{"formula": "MgHgZnTe3", "sg": "Imm2, no. 44", "case": "+3.6% shear strain between [010] and [001]", "xc": "MACE-MPA-0+D3(BJ) (machine-learned potential)", "strain energy per atom [meV/atom]": 2.753, "stress in shear [GPa]": 0.756}
{"formula": "Sn2Pb2SeTe3", "sg": "Cmmm, no. 65", "case": "at 3 GPa", "xc": "DFT-r2SCAN", "first-shell Sn bond distance (max.) [Å]": 3.192, "ΔV/V [%]": -5.723}
{"formula": "SiBi4Te7", "sg": "P-3m1", "case": "at 4 GPa", "xc": "r2SCAN+rVV10", "calculated bandgap energy [eV]": 0.34}
{"formula": "RuCo2CuNiAl5", "sg": "Amm2, no. 38", "xc": "DFT-HSE06", "DOS near EF (about ±0.2 eV) [states/eV per atom]": 0.243}
{"formula": "La4Ti3O12", "sg": "R-3", "measured": "band gap 3.95 eV (powder, diffuse reflectance onset)", "xc": "DFT-HSE06", "calculated bandgap energy [eV]": 4.63}
{"formula": "Ag2SiSe3", "sg": "Cc, no. 9", "case": "at 6 GPa", "xc": "DFT-PBEsol", "calculated minimum direct energy gap [eV]": 1.353}
{"formula": "SrRhNiBiSb", "sg": "P4/nmm, no. 129", "xc": "SG4", "DOS near EF (about ±0.2 eV) [states/eV per atom]": 0.718}
{"formula": "HfPdP", "sg": "P-62m, no. 189", "xc": "DFT-r2SCAN", "DOS near EF (about ±0.2 eV) [states/eV per atom]": 0.523}
{"formula": "Ag2Zn3Ga3", "sg": "R32, no. 155", "xc": "PET-OMAD-S (machine-learned potential)", "enthalpy of formation [eV per atom]": -0.02}
{"formula": "MnGa2Al6", "sg": "P-62m, no. 189", "case": "+2% uniaxial strain along [0001]", "xc": "DFT-r2SCAN", "average lateral strain [%]": -0.377}
{"formula": "Sn3Bi6SbAs2", "sg": "C2/m, no. 12", "xc": "WC", "DOS near EF (about ±0.4 eV) [states/eV per atom]": 0.545}
{"formula": "Zr4PdNi", "sg": "I422, no. 97", "xc": "DFT-PBEsol", "remark": "without LO-TO splitting", "highest-frequency Γ mode without LO–TO splitting [cm⁻¹]": 240}
{"formula": "BaMoS4", "sg": "I4_1/a, no. 88", "case": "+2.4% biaxial strain in the (001) plane", "xc": "DFT-HSE06", "calculated bandgap energy [eV]": 1.92}
{"formula": "MnCo7", "sg": "Fm-3m, no. 225", "case": "+0.5% biaxial strain in the (110) plane", "xc": "SevenNet-l3i5 (machine-learned potential)", "strain energy per atom [meV/atom]": 0.555, "average of the two in-plane principal stresses (tension taken as positive) [GPa]": 1.679}
{"formula": "NaAlSe2", "sg": "I-42d, no. 122", "xc": "DFT-HSE06", "calculated minimum direct energy gap [eV]": 3.717, "harmonic average of the effective mass of holes over crystal directions [m₀]": 0.619}
{"formula": "PdRu8", "sg": "I4/mmm, no. 139", "xc": "WC", "DOS near EF (about ±0.2 eV) [states/eV per atom]": 1.074}